crystal	space group	case	theory	atomic volume [Å³ per atom]	observed
Zr2PS2	C2/m	-	HSE06+D3(BJ)	19.6	-
monoclinic BiSb3Se6	Pm	-	DFT-LDA	25.9	-
rhombohedral GaB4P5	R3m	-	DFT-LDA	12.7	-
VNb2Mn3	P4/mmm	-	HSE06 hybrid DFT	13.3	-
MoFe2Si	I4/mmm	-	MACE-MPA-0 (machine-learned potential)	11.8	-
cubic AuSnSb	F-43m	-	SevenNet-0 (machine-learned potential)	27.0	-
Cu3Au-type HfIr3	-	at 2 GPa	r2SCAN meta-GGA	15.2	HfIr3 (Pm-3m) at ambient pressure: volume 15.23 Å³/atom (diffraction)
Pt2CuAl3	P-3m1	-	DFT-LDA	13.6	-
fcc Pt	-	-	r2SCAN meta-GGA	15.3	volume 15.08 Å³/atom (diffraction)
monoclinic HfVI6	C2/m	-	r²SCAN+D3(BJ)	37.8	-
Cs5CuO2Te	P4/mmm	at 0.5 GPa	MACE-MPA-0 (machine-learned potential)	37.9	-
Zr2AuAg	Cmmm	-	DFT (PBEsol)	18.9	-
orthorhombic Zn2AsN3	Cmc21	-	DFT-LDA	11.2	-
rhombohedral Sc2ZnAl3	R-3m	-	DFT (PBEsol)	17.3	-
monoclinic ordered CuGaTe0.5Se1.5	C2	-	r2SCAN meta-GGA	23.2	-
orthorhombic WFe4	Fmmm	-	PET-OMat-S (machine-learned potential)	12.4	-